Calculations on Na2Pd9Hg in P4/mmm with r2SCAN meta-GGA (remark: the magnetic order is undecided) yield a total magnetic moment per atom of 0.09 μB per atom.
Calculations on rhombohedral Au4Ta3Ti6C6 in R3m, #160 with r2SCAN meta-GGA yield a G of 100 GPa and a modulus of elasticity of 257 GPa.
Calculations on monoclinic In3Se4S in Cm, #8 with r²SCAN+rVV10 (remark: the magnetic order is undecided) yield a total magnetic moment per atom of 0.12 μB per atom.
Calculations on pyrite-type platinum pernitride with HSE06 hybrid DFT yield a theoretical band gap Eg of 2.54 eV.
Calculations on Sc2In2Zr2N3 in P-3m1 with r2SCAN meta-GGA yield a density of 6.48 g/cc, an energy above the convex hull of competing phases of 121 meV atom⁻¹, a cohesive energy of 5.72 eV per atom and a density of states at the Fermi level of 0.52 per eV per atom.
With DFT (PBEsol), we obtain for Zr2VAl3 in R-3m an average volume per atom of 17.3 Å³ per atom.
With r2SCAN meta-GGA, we obtain for rhombohedral ZnHf in R-3m, #166 a total magnetic moment per atom of 0.07 μB per atom.
Calculations on calcium metaborate-I(102) with r2SCAN meta-GGA yield a γ_surf of 0.59 J/m^2.
With r²SCAN+rVV10, we obtain for Cd3S2BrCl in P213 a total magnetic moment per atom of 0.00 μB per atom.
Calculations on zinc-blende gallium nitride in F-43m, #216 with DD-r²SCANH with spin-orbit coupling yield a theoretical band gap Eg of 3.47 eV. Measurements on GaN (F-43m) find a band gap of 3.3 eV (zincblende, 0 K, direct).
Calculations on rhombohedral Ti4Hf15C16As4 in R-3m, #166 with r²SCAN+rVV10 yield a formation energy per atom of -1.06 eV per atom.
Calculations on tetragonal lithium perrhenate in I4_1cd, #110 with r2SCAN meta-GGA yield a formation energy per atom of -2.00 eV per atom. In experiments on LiReO4 (phase not stated), the formation enthalpy is -253.4 kcal/mol (298 K).
With r2SCAN meta-GGA, we obtain for tetragonal Co4Zn3N5 in I-4m2, #119 a formation energy per atom of 0.27 eV per atom.
With r2SCAN meta-GGA, we obtain for monoclinic TiGaScZnO6 in P2_1/m, #11 a formation energy per atom of -2.75 eV per atom.
Calculations on rhombohedral CoFe3Ti4(10-10) in R-3m, #166 with r2SCAN meta-GGA yield a WF of 3.75 eV.
With r2SCAN meta-GGA, we obtain for triclinic SrPbAl4O14B4 in P-1, #2 a formation energy per atom of -2.84 eV per atom.
Calculations on tetragonal Pt4Tc in I4/m, #87 with r2SCAN meta-GGA yield a total magnetic moment per atom of 0.00 μB per atom.
Calculations on cubic AlNi2Si3(111) in Pn-3m, #224 (treated as non-magnetic) with r2SCAN meta-GGA yield a γ_surf of 1.48 J/m^2.
With r2SCAN meta-GGA, we obtain for hexagonal In2Be3Si6O18 in P6/mcc, #192 a formation energy per atom of -2.82 eV per atom.
With r2SCAN meta-GGA, we obtain for LaNiPb3 in Cmmm a total magnetic moment per atom of 0.00 μB per atom.
With r²SCAN+U, we obtain for orthorhombic VMnLiO4 in Cmcm, #63 a G of 48 GPa and a modulus of elasticity of 125 GPa.
With r2SCAN meta-GGA, we obtain for Sc4Hf2C5 in P2/m an incompressibility of 151 GPa.
Calculations on Sr2Ca4Zn2As2Se5 in R-3m with G0W0 from r²SCAN (with r²SCAN's spin-orbit coupling added) yield a theoretical minimum direct band gap (G0W0+SOC) of 1.60 eV and a smallest vertical gap minus band gap by single-shot GW including spin-orbit effects of 0.00 eV.
With r2SCAN meta-GGA, we obtain for hexagonal Be3SrO4 in P-62c, #190 a theoretical smallest direct band-gap energy Eg,dir of 4.65 eV.
Calculations on hexagonal Ta2MgSrBa2O9(11-20) in P6_3/mmc, #194 with r2SCAN meta-GGA yield a γ_surf of 1.05 J/m^2.
With the study of a defect (r²SCAN, against HSE06's band edges), we obtain for a Br dopant on a Se site (Br_Se) in orthorhombic ordered GeSe0.75S0.25 in Pmn2_1, #31 a defect formation energy for a midgap Fermi level, minimized over the allowed atomic chemical potentials of 1.12 eV.
Calculations on monoclinic Na6CrO8 in P2_1/c, #14 with r2SCAN meta-GGA yield a formation energy per atom of -1.55 eV per atom.
With r2SCAN meta-GGA, we obtain for Ti5Ga3 in P63/mcm an average volume per atom of 16.4 Å³ per atom. In experiments on it, the volume is 16.55 Å³/atom (diffraction).
With r2SCAN meta-GGA, we obtain for monoclinic NbAg8P7N16(11-2) in C2, #5 (remark: may be polar) a γ_surf of 1.45 J/m^2.
Calculations on cubic Cd6GeTe8(331) in F-43m, #216 with r²SCAN+rVV10 yield a γ_surf of 0.29 J/m^2.
Calculations on rhombohedral HfLa6PbO12 in R-3, #148 with r²SCAN+rVV10 yield a density of 6.68 g/cc, an energy above the convex hull of competing phases of 65 meV atom⁻¹ and a cohesive energy of 6.94 eV per atom.
Calculations on the (100) surface of chalcopyrite ZnSnP2 in I-42d with r²SCAN+rVV10 yield a γ_surf of 0.97 J/m^2.